Computed values

Compound  Symmetry  System  Functional  Remark  Result  measured
iron platinum  Fddd  -  HSE06 hybrid DFT  -  net moment 1.9 μB/atom  FePt (P4/mmm): saturation moment per atom = 1.7 μB (magnetization)
CuSn₂  Fm-3m  with the lattice vectors of PdSn₂  r2SCAN meta-GGA  -  phonon-limited resistivity at 300 K 8 μΩ cm  -
Pb₆CdTe₇  I4/mmm  -  DFT-LDA  doubtful: it includes the strain energy of another functional's geometry  energy of formation -0.3 eV/atom  -
HgCu₄  I4/m  uniaxial strain ∥ [110]: -2%  PET-OMat-S (machine-learned potential)  -  lowest optical phonon at the zone centre (negative if imaginary) 94.82 cm⁻¹  -
PdNiSn₄  P4/mmm  at 6 GPa  HSEsol  -  volume 20 Å³/atom  -
Hf3WO8  Immm  -  MS-B86bl  -  density of states within about 0.4 eV of the Fermi level 0.507 states/eV per atom  -
InMg₅  P4/mmm  -  PET-OMAD-S (machine-learned potential)  -  energy of formation 0.0 eV/atom  -
BaWSe₄  I4₁/amd  +2% biaxial strain parallel to (001)  PET-OMat-S+D3(BJ) (machine-learned potential)  -  energy relative to the unstrained cell 4.035 meV/atom; mean in-plane stress, positive in tension 0.852 GPa  -
TiZnAl  P-6m2  -  HSE06 hybrid DFT  -  bulk modulus 118 GPa  -
SrCu₂O₂  I4₁/amd  uniaxial strain ∥ [110]: +1.6%  DFT (PBEsol)  -  energy relative to the unstrained cell 0.663 meV/atom; uniaxial stress, positive in tension 0.926 GPa  -
zirconium monogermanide  Cmcm  -3% biaxial strain parallel to (001)  HSE06 hybrid DFT  -  volume 18 Å³/atom  -
BePbGe₂P₄  I-4  -  HSE06 hybrid DFT  without LO-TO splitting  top optical phonon 456 cm-1  -